First-principles data

constrained RPA (on r2SCAN's bands without spin) gives Li$_2$CoBr$_2$Cl$_2$ (No. 65) (bands: r2scan) a repulsion U in the frontier d bands by constrained RPA of 4.8 eV, a Hund's coupling J in the frontier d bands by constrained RPA of 0.54 eV, a ratio U/W of the frontier d bands by constrained RPA of 2.15 and a ratio of the cost of moving an electron between two ions to its orbitals' spread by hopping of 7.01.
PBEsol+DMFT at 600 K with J = 1 eV and a fixed double counting, paramagnetic predicts that LuCo$_5$ (No. 191) (j: 1.0, double counting: fixed, kelvin: 600) has a paramagnet's gap by DMFT of 0.0 eV, a mass enhancement by DMFT of 2.4, an electronic heat capacity coefficient γ by DMFT, per formula unit of 93.0 mJ/(mol K²), a paramagnet's largest lasting local moment along one axis by DMFT of 0.8 μB and a largest instantaneous local moment along one axis by DMFT of 1.62 μB.
r2SCAN predicts that HBO2 (R3) has a net magnetic moment of 0.00 μB per atom.
HSE06 gives BeHF (Cmc21) a computed least direct gap of 7.14 eV.
r2SCAN gives OsBeGe (No. 107) a density of 12.42 g/cm³ and a cohesive energy of 5.45 eV/atom.
DD-r2SCANH with spin-orbit coupling gives sodium bromate (P2_13, cubic) a computed band gap of 8.49 eV. In experiments on it, the optical gap is 4.85 eV (single crystal, fundamental absorption, indirect transitions, optical absorption).
r2SCAN+rVV10 predicts that alpha-MoCl$_3$ has a volume of 22.7 Å³ per atom. As measured, it has a volume of 22.22 Å³/atom (diffraction).
PBE gives Ag1 Cr1 F6 Ni1 (R3) a largest atomic moment of 2.43 μB, a magnetisation of 0.49 T and a lead of parallel spins over the best other order of 9 meV per magnetic atom.
PBE predicts that Mn$_3$Co$_3$Ge$_2$S (No. 189) has a formation energy of -0.20 eV per atom.
r2SCAN+U gives CuCrF$_6$ (No. 2) a net magnetic moment of 0.38 μB per atom.
r2SCAN gives CdTiTeO$_6$ (No. 4) a density of 5.90 g/cm³ and a cohesive energy of 4.65 eV/atom.
HSE06 gives Rb$_2$CuInBr$_6$ (No. 146) a computed least direct gap of 2.07 eV.